{"compound": "cubic CrMoV₂", "space_group": "Fm-3m", "system": "+1.5% strain applied along the [110] axis", "method": "MACE-MPA-0 (machine-learned potential)", "remark": "without LO-TO splitting", "top optical phonon [cm-1]": 263}
{"compound": "tetragonal Zr₂HfSc", "space_group": "P4/mmm", "method": "HSE", "remark": "without LO-TO splitting", "top optical phonon [cm-1]": 190}
{"compound": "triclinic Mg₃CaSb₂N₆", "space_group": "P1", "method": "GGA-PBEsol", "remark": "without LO-TO splitting", "top optical phonon [cm-1]": 752}
{"compound": "rhombohedral Bi₂HfBa", "space_group": "R-3m", "method": "HSE", "remark": "without LO-TO splitting", "top optical phonon [cm-1]": 127}
{"compound": "cubic IrRh₃", "space_group": "Pm-3m", "system": "-3% strain applied along the [001] axis", "method": "HSE", "remark": "without LO-TO splitting", "top optical phonon [cm-1]": 255}
{"compound": "cubic CuNiTe", "space_group": "F-43m", "method": "MACE-MPA-0 (machine-learned potential)", "remark": "without LO-TO splitting", "top optical phonon [cm-1]": 179}
{"compound": "theta-aluminium oxide", "system": "+0.8% strain applied along the [100] axis", "method": "GGA-PBEsol", "remark": "without LO-TO splitting", "top optical phonon [cm-1]": 820, "experiment": "unstrained Al2O3 (corundum, R-3c): highest zone-centre phonon 751 cm⁻¹ (ceramic, Raman backscattering)"}
{"compound": "rhombohedral Ca₃GeN₃", "space_group": "R-3", "method": "GGA-PBEsol", "remark": "without LO-TO splitting", "top optical phonon [cm-1]": 639}
{"compound": "Sn2C", "space_group": "Fm-3m", "method": "PET-OMat-S (machine-learned potential)", "remark": "without LO-TO splitting", "top optical phonon [cm-1]": 118}
{"compound": "Ca2Au3Si", "space_group": "R-3m", "system": "on the lattice of Ca2Pd3Si", "method": "GGA-PBEsol", "remark": "without LO-TO splitting", "top optical phonon [cm-1]": 341}
{"compound": "tetragonal WZn₂CuAs₄", "space_group": "I-42m", "method": "GGA-PBEsol", "remark": "without LO-TO splitting", "top optical phonon [cm-1]": 267}
{"compound": "orthorhombic Mg₄Ba₃O₇", "space_group": "Immm", "method": "SevenNet-0 (machine-learned potential)", "remark": "without LO-TO splitting", "top optical phonon [cm-1]": 594}